[r2SCAN+rVV10] VSCl [C2/m, #12]: average volume per atom = 20.0 Å³ per atom
[r²SCAN] rhombohedral LaAlO₃: average volume per atom = 10.9 Å³ per atom [measured: volume = 10.85 Å³/atom (diffraction)]
[r2SCAN+rVV10] Pr₄GaGe₃ [Pmm2, #25]: average volume per atom = 25.8 Å³ per atom
[r²SCAN] ordered Ti₂Ga₀.₅Al₀.₅N [P-6m2, #187]: average volume per atom = 13.0 Å³ per atom
[r²SCAN] Sb₄S₃ [Pnma, #62]: average volume per atom = 33.6 Å³ per atom
[r²SCAN] Ti₄SiN₃ [P6₃/mmc, #194]: average volume per atom = 10.9 Å³ per atom
[r²SCAN] RbBa₂Ta₃O₁₀ [P4/mmm, #123]: average volume per atom = 15.4 Å³ per atom
[r²SCAN] LaZnGa [P6₃/mmc, #194]: average volume per atom = 23.4 Å³ per atom
[r2SCAN+rVV10] NaInSe₂ [R-3m, #166]: average volume per atom = 23.6 Å³ per atom [measured: volume = 23.79 Å³/atom (diffraction)]
[r²SCAN] Ca3Bi2O7 [Cmc21]: average volume per atom = 14.8 Å³ per atom
[r2SCANh] RaZr₆O₁₃ [P-1, #2]: average volume per atom = 14.0 Å³ per atom
[r²SCAN] MnCoB₃ [Cmcm, #63]: average volume per atom = 7.7 Å³ per atom
[r²SCAN] Ca₃ZnS₄ [P-43m, #215]: average volume per atom = 27.8 Å³ per atom
[r²SCAN] MoPt₄ [Immm, #71]: average volume per atom = 15.2 Å³ per atom
[r2SCAN+rVV10] LaTaO₄ [Pbcm, #57]: average volume per atom = 13.7 Å³ per atom [measured: LaTaO4 (Cmc21): volume = 13.72 Å³/atom (diffraction)]
[r²SCAN] YNiSb [F-43m, #216]: average volume per atom = 21.2 Å³ per atom [measured: volume = 20.96 Å³/atom (diffraction)]